| Formula | Space group | Case | Theory | Remark | Result | lab value |
|---|---|---|---|---|---|---|
| IrGe | P2_13 | - | r2SCAN | without LO-TO splitting | top zone-centre optical mode 221 cm⁻¹ | - |
| AlB2N3 | Imm2 | +1% biaxial strain in the (010) plane | optB88-vdW | - | strain energy per atom 3.103 meV/atom; average of the two in-plane principal stresses (tension taken as positive) 6.519 GPa | - |
| BaSi2 | P6/mmm | under uniaxial strain of +1% in the [11-20] direction, other dimensions fixed | HSE06 | without LO-TO splitting | top zone-centre optical mode 436 cm⁻¹ | BaSi2 (orthorhombic, Pnma): highest zone-centre phonon = 486 cm⁻¹ (film, Raman microscopy) |
| SrC6 | R-3m | - | r2SCAN | - | phonon-induced electrical resistivity parallel to the basal plane at 300 K 10.81 micro-ohm cm; phonon-limited resistivity along the c axis at 300 K 43.89 micro-ohm cm; dimensionless electron–phonon coupling λ_el-ph 0.651; electron mean free path at 300 K 9.611 nm | - |
| CuCsC2 | P4_2/mmc | +1.5% [110] uniaxial strain | HSE06+BSE | - | binding energy of the lowest zero-momentum exciton 0.712 eV | - |
| BiCr2AgF8 | I422 | - | HSE06 | - | lowest zone-centre optic mode frequency (negative when imaginary) 65.28 cm⁻¹ | - |
| Al2RuTi | F-43m | - | HSE06 | - | bulk modulus B 181 GPa | - |
| AlIn7As8 | F-43m | - | GW (G₀W₀@r2SCAN) | - | calculated direct band gap 0.586 eV | - |